First-principles data

We ran HISS on β-MnO2 in P42/mnm (biaxially strained by +0.75% in the (001) plane) and found that its calculated min. direct gap is 2.444 eV and its max. atomic spin moment m_s is 2.576 μB. Measurements on unstrained MnO2 (P42/mnm) find a band gap of 0.26 eV (powder). Measurements on unstrained MnO2 (rutile, P42/mnm) find an ordered moment of 2.34 μB (for Mn, neutron scattering).

When FePbTeO6 in P312 is calculated with MS-B86bl, the max. atomic spin moment m_s is 1.685 μB.

When YScN2 in C2 (biaxially strained by -1% in the (010) plane) is calculated with r²SCAN, the calculated min. direct gap is 0.934 eV.

When TiZn2Al5 in C2/m is calculated with HSE06, the ΔE_f is -0.17 eV atom⁻¹.

When Ag5Cu3 in Amm2 (uniaxial strain ∥ [010]: +1.6%, transverse dimensions constant) is calculated with r²SCAN, the DOS within ~0.2 eV of E_F is 0.261 states/eV per atom and the σ (uniaxial, tension positive) is 2.417 GPa.

When Mg2HgS2Te in Cm is calculated with PBEsol, the average distance from the Mg site to its 4 nearest neighbors is 2.571 Å.

When tetra-auricupride (AuCu) (biaxially strained by -3% in the (100) plane) is calculated with r2SCAN+SOC, the DOS within ~0.2 eV of E_F is 0.259 states/eV per atom, the ⟨v_F⟩ is 11.63 10⁵ m/s and the average of the two in-plane principal stresses (tension taken as positive) is -1.147 GPa.

When C6H18BGaO in P21/c (at 2 GPa) is calculated with revPBE0, the calculated bandgap energy is 8.08 eV.

We ran r²SCAN on K2NaLaF6 in I4/m (remark: doubtful) and found that its directionally averaged hole effective mass (harmonic mean) is 3.878 m0.

When TiSeO in P31 is calculated with GLLB-SC (remark: doubtful), the directionally averaged hole effective mass (harmonic mean) is 1.645 m0.

We ran HSE06 on LiIn3P2Te2 in P-4m2 and found that its cell volume per atom is 28.9 A^3/atom.

When WNi4Al in F-43m is calculated with PBEsol (remark: doubtful), the max. atomic spin moment m_s is 0.118 μB.